Calculated properties

At the DFT (PBE) level, DyNiSb (F-43m, #216) shows a D(E) averaged from about 0.2 eV below to about 0.2 eV above EF of 2.585 states/eV per atom, an average Fermi velocity of 0.397 10⁵ m/s, a near-EF spin polarization of -95.14 % and a maximum atom-resolved spin moment of 4.809 Bohr magnetons. According to HSE06@PBE, InAlO3 (R3m, #160) has a theoretical energy band gap of 3.86 eV. At the AM05 level, ordered Zr0.5Ti0.5H (Pmmm, #47) (uniaxial strain ε = +1% along [010]) shows a theoretical energy band gap of 0.00 eV. At the DFT (PBE) level, In6PAs2Sb3 (Cm, #8) shows a formation enthalpy of 0.00 eV per atom. At the DFT (PBE) level, Sr3Hf2SnO9 (P4/mmm, #123) shows a cell parameter a of 4.137 angstrom, a cell length c of 12.35 angstrom, a density of 6.936 g/cm³, an average nearest-neighbor distance ⟨dNN⟩ of 2.229 angstrom, a min. O–1NN distance of 2.045 angstrom and a maximum first-shell O–neighbour separation r_max of 2.068 angstrom. At the SevenNet-l3i5 (machine-learned potential) level, CGeSi4 (Imm2, #44) (remark: doubtful: it relaxed to a cell whose proportions differ from the given one's by over 8%) shows a mean atomic volume of 17.2 Å³ per atom. At the PET-OMat-S (machine-learned potential) level, FeO (Fm-3m) shows an elastic stiffness coefficient c11 of 121.1 GPa, an elastic stiffness coefficient c12 of 149.2 GPa and an elastic stiffness coefficient c44 of 49.54 GPa. As measured, it has a C11 of 217 GPa (cubic, single crystal, zero-pressure intercept of linear fit below 4.7 GPa, GHz ultrasonic interferometry), a C12 of 121 GPa (rock salt, 298 K, nonstoichiometric Fe(1-x)O) and a C44 of 46 GPa (wüstite, single crystal). According to DFT (PBE), CaGa (Cmcm, #63) (constrained to the CaSi lattice) has an average nearest-neighbor distance ⟨dNN⟩ of 2.781 angstrom and a mean bond length between the Ga site and its 2 nearest neighbours of 2.499 angstrom. At the PW91 level, cubic calcium titanium trioxide shows a mean atomic volume of 11.7 Å³ per atom. As measured, CaTiO3 (Pnma) has a volume of 11.18 Å³/atom (298 K, diffraction). At the DFT-LDA level, TiSiO4 (titanium orthosilicate) (P2, #3) (remark: doubtful: it includes the strain energy of another functional's geometry) shows a formation enthalpy of -3.07 eV per atom. According to r2SCAN+D3(BJ), ordered W0.25Mo0.75S1.5Se0.5 (Cm, #8) has a mean atomic volume of 18.5 Å³ per atom. According to DFT (PBE), ordered Sc0.75In0.25N (R-3m, #166) has a θD^el of 694.3 K. At the DFT (PBE) level, ordered NiSn0.5Si0.5 (Pmm2, #25) (constrained to the Ni2GeSi lattice) shows an average nearest-neighbor distance ⟨dNN⟩ of 2.291 angstrom and a mean bond length between the Sn site and its 10 nearest neighbours of 2.598 angstrom. At the r2SCAN meta-GGA level, BaPbSn2O6 (Amm2) (+1% biaxial strain in the (001) plane) (remark: without LO-TO splitting) shows a maximum zone-center phonon frequency (no LO-TO splitting) of 669 cm-1. According to DFT (PBEsol), CdZn2O3 (Cm, #8) (+1.5% shear, axes [100] and [010]) has a strain energy Es of 0.246 meV atom⁻¹ and a tangential stress of 0.399 GPa. At the r2SCAN meta-GGA level, ordered Cd0.5Zn3.5NiO5 (P3m1, #156) shows a maximum atom-resolved spin moment of 1.640 Bohr magnetons. According to DFT-LDA, ordered Ti0.5Zr0.5O2 (Cmmm, #65) (remark: doubtful) has a conduction-band effective mass of 0.92 mₑ. At the DFT (PBEsol) level, ordered KTa0.5Nb0.5O3 (R3m, #160) (P = 6 GPa) shows a density of 6.034 g/cm³, an average nearest-neighbor distance ⟨dNN⟩ of 2.137 angstrom and a mean bond length between the K site and its 3 nearest neighbours of 2.792 angstrom. At the DFT-LDA level, t-zirconium(IV) oxide ((100) in-plane biaxial strain of -4.5%, no out-of-plane cell relaxation) shows a conduction-band effective mass of 0.73 mₑ. According to HSEsol, RuGe (Pm-3m, #221) has a theoretical energy band gap of 0.00 eV. Measurements on RuGe (B20 cubic, P213) find a band gap of 0.15 eV (ceramic, electrical resistivity). According to DFT (PBE), InGa2P3 (Cc, #9) has a mean atomic volume of 22.7 Å³ per atom. According to AM05, HfZr5N6 (C2/m, #12) (biaxially strained by +2% in the (100) plane) has a D(E) averaged from about 0.4 eV below to about 0.4 eV above EF of 0.313 states/eV per atom. At the PET-MAD-S 1.6 (machine-learned potential) level, Ca3PI3 (Pm-3m, #221) shows a shear modulus (VRH average) of 22.05 GPa, a Hill Young's modulus EH of 54.09 GPa, an elastic stiffness coefficient c11 of 77.56 GPa, an elastic stiffness coefficient c12 of 10.65 GPa, an elastic stiffness coefficient c44 of 16.58 GPa and a νH of 0.227. According to r2SCAN meta-GGA, Ga2MoO6 (P42/mnm) has a mean atomic volume of 10.3 Å³ per atom. According to DFT (PBE), diamond-cubic Si (Fd-3m) (at 10 GPa) has a mean atomic volume of 18.7 Å³ per atom. When Si (Fd-3m) at ambient pressure is measured, the volume is 20.02 Å³/atom (300 K, diffraction). At the r2SCAN meta-GGA level, a two-dimensional (2D) nanosheet of SnPt2S2Te3Se (remark: doubtful) shows a CBM depth below vacuum of 4.19 eV. At the r2SCAN+rVV10 level, SnZr2CGe2 (P3m1, #156) shows a D(E) averaged from about 0.2 eV below to about 0.2 eV above EF of 0.515 states/eV per atom. At the DFT (PBE) level, Hf3CN2 (Cmcm, #63) shows a formation enthalpy of -1.54 eV per atom. At the DFT (PBEsol) level, LaScB2O6 (R-3, #148) (uniaxial strain ε = -1.5% along [11-20]) (remark: doubtful) shows a hole eff. mass (directional harmonic avg.) of 1.776 mₑ. At the DFT (PBEsol) level, TiTaCSi (R3m, #160) shows a formation enthalpy of -0.64 eV per atom. According to SevenNet-l3i5+D3(BJ) (machine-learned potential), ScAgS2 (R3m, #160) has a formation enthalpy of -1.33 eV per atom. At the DFT (PBEsol) level, NiCu (P-6m2) (-1% biaxial strain in the (0001) plane) (remark: doubtful) shows a (0001) out-of-plane strain of 0.666 %.